Simulation summary

We ran PBEsol on the yttrium silver selenide YAgSe2 (C2/m) and found that its ε_∞ (isotropic average) is 8.684 and its direction-averaged n(0) is 2.947. When CsRbBr2 (P-6m2) is calculated with r2SCAN+D3(BJ), the ε_∞ (isotropic average) is 2.446, the direction-averaged n(0) is 1.564 and the Δn (n_e − n_o) is 0.031. We ran PBEsol on the magnesium cadmium zinc selenide MgCd2Zn3Se6 (P3m1) (fixed MgCd2Zn3S6 cell) (remark: doubtful) and found that its ε_∞ (isotropic average) is 6.973 and its direction-averaged n(0) is 2.641. When alpha-Ga2O3 (R-3c) (-3.6% biaxial strain in the (10-10) plane, other dimensions held) is calculated with r2SCAN+D3(BJ)-ATM, the ε_∞ (isotropic average) is 3.838 and the direction-averaged n(0) is 1.959. Experiment gives Ga2O3 (R-3c) a refractive index of 2.01 (film, 269 nm, at 633 nm, spectroscopic ellipsometry). Experiment gives unstrained Ga2O3 (α, corundum, R-3c) an electronic permittivity of 3.69. When orthorhombic CaTiO3 (Pnma) is calculated with r2SCAN, the ε_∞ (isotropic average) is 5.641 and the direction-averaged n(0) is 2.375. Experimentally, CaTiO3 (Pnma) has an electronic permittivity of 6 (square of refractive index) and a refractive index of 2.34 (perovskite, at 589 nm). When Mg4SiGeO8 (F-43m) is calculated with HLE16, the ε_∞ (isotropic average) is 2.795, the direction-averaged n(0) is 1.672 and the Δn (n_e − n_o) is 0.000. We ran PBEsol on the silver copper vanadium telluride Ag2CuVTe4 (P-42m) (remark: doubtful) and found that its ε_∞ (isotropic average) is 10.40, its isotropic average of the lattice thermal conductivity tensor at 300 K is 2.943 W/(m·K), its phonon thermal conductivity perpendicular to the c-axis at 300 K is 2.646 W/(m·K), its c-axis component of the lattice thermal conductivity tensor at 300 K is 3.539 W/(m·K), its mean phonon thermal conductivity κ_ph at 300 K, excluding phonon-isotope scattering is 2.965 W/(m·K) and its direction-averaged n(0) is 3.225. We ran r2SCAN+D4 on NaZn2AlSe3S (Cm) and found that its ε_∞ (isotropic average) is 5.175 and its direction-averaged n(0) is 2.275. We ran r2SCAN on RbKBaSrBr6 (R3) (on the lattice of RbKBaSrI6) and found that its ε_∞ (isotropic average) is 2.292, its direction-averaged n(0) is 1.514 and its Δn (n_e − n_o) is 0.001. When the cesium magnesium bromide Cs2MgBr4 (I4/mmm) is calculated with r2SCAN+D3(BJ)-ATM, the ε_∞ (isotropic average) is 2.846, the direction-averaged n(0) is 1.687 and the Δn (n_e − n_o) is -0.018. When Sc2S2Te (Immm) (+1.5% equibiaxial strain in (100)) is calculated with PBEsol (remark: doubtful), the ε_∞ (isotropic average) is 10.80 and the direction-averaged n(0) is 3.287. When Mg3GeC2N6 (C2/m) is calculated with PBEsol, the ε_∞ (isotropic average) is 4.139 and the direction-averaged n(0) is 2.034. We ran r2SCAN+D3(BJ)-ATM on Li2YScSe4 (P2/m) and found that its ε_∞ (isotropic average) is 6.639 and its direction-averaged n(0) is 2.577. We ran r2SCAN+D4 on In3BiSb4O12 (P1) and found that its ε_∞ (isotropic average) is 4.279 and its direction-averaged n(0) is 2.069. When ScBi3S6 (R-3) is calculated with PBEsol, the ε_∞ (isotropic average) is 11.18, the direction-averaged n(0) is 3.344 and the Δn (n_e − n_o) is -0.215. We ran LDA on the tantalum niobium cobalt germanide Ta3NbCo4Ge4 (P-43m) and found that its ε_∞ (isotropic average) is 20.39, its direction-averaged n(0) is 4.516 and its Δn (n_e − n_o) is 0.000. We ran PBEsol on the Li-Zr-Pt-Ga compound LiZrPtGa (F-43m) and found that its ε_∞ (isotropic average) is 17.61, its direction-averaged n(0) is 4.197 and its Δn (n_e − n_o) is 0.000. We ran PBEsol on the sodium indium gallium bromide NaIn2GaBr4 (P2/m) (remark: doubtful) and found that its ε_∞ (isotropic average) is 6.046 and its direction-averaged n(0) is 2.459. We ran PBEsol on Zn2InPN4 (Pmn2_1) and found that its ε_∞ (isotropic average) is 5.917 and its direction-averaged n(0) is 2.433. We ran r2SCAN+D3(BJ) on Ca2SiGeO6 (Fm-3m) and found that its ε_∞ (isotropic average) is 3.696, its direction-averaged n(0) is 1.923 and its Δn (n_e − n_o) is 0.000. When NaAg3Cl3Br (P4/mmm) is calculated with r2SCAN+D3(BJ)-ATM, the ε_∞ (isotropic average) is 4.163 and the direction-averaged n(0) is 2.040. When Ba2Sb2O7 (Imma) is calculated with r2SCAN, the ε_∞ (isotropic average) is 3.983 and the direction-averaged n(0) is 1.996. We ran PBEsol on rutile titanium(IV) oxide (P4_2/mnm) (under +5.4% shear between [110] and [001]) and found that its ε_∞ (isotropic average) is 7.917 and its direction-averaged n(0) is 2.814. When unstrained TiO2 (P42/mnm) is measured, the electronic permittivity is 6.34 (average over crystal directions). When unstrained TiO2 (rutile, P42/mnm) is measured, the refractive index is 2.6 (single crystal, at 1000 nm). When Y2SiC2N6 (C2/m) is calculated with PBEsol, the ε_∞ (isotropic average) is 5.166 and the direction-averaged n(0) is 2.273. We ran PBEsol on tin(IV) oxide (SnO2) (Pbca) (remark: doubtful) and found that its ε_∞ (isotropic average) is 4.586 and its direction-averaged n(0) is 2.142. When SnO2 (P42/mnm) is measured, the refractive index is 2 (mean index). When SnO2 (rutile, P42/mnm) is measured, the electronic permittivity is 3.9. We ran r2SCAN+D3(BJ)-ATM on SrLaAsS (R3m) (remark: doubtful) and found that its ε_∞ (isotropic average) is 7.623 and its direction-averaged n(0) is 2.761. We ran PBEsol on CaMg2Sb2O8 (P-3) and found that its ε_∞ (isotropic average) is 3.070, its direction-averaged n(0) is 1.752 and its Δn (n_e − n_o) is 0.016. We ran r2SCAN+D3(BJ) on the silver hafnium niobium oxide AgHfNbO5 (C2/c) and found that its ε_∞ (isotropic average) is 3.984 and its direction-averaged n(0) is 1.996. We ran r2SCAN+D3(BJ)-ATM on bismuth orthoniobate (BiNbO4) (I4_1/a) and found that its ε_∞ (isotropic average) is 5.852, its direction-averaged n(0) is 2.419 and its Δn (n_e − n_o) is -0.130. When the copper scandium aluminum selenide Cu2ScAlSe4 (I-42m) is calculated with PBEsol (remark: doubtful), the ε_∞ (isotropic average) is 8.764 and the direction-averaged n(0) is 2.960. We ran PBEsol on Li2CdSiSeSTe2 (Cm) (remark: doubtful) and found that its ε_∞ (isotropic average) is 6.574 and its direction-averaged n(0) is 2.564. When MgCdZnTeO6 (R3) is calculated with PBEsol+U, the ε_∞ (isotropic average) is 4.129, the direction-averaged n(0) is 2.032 and the Δn (n_e − n_o) is -0.049.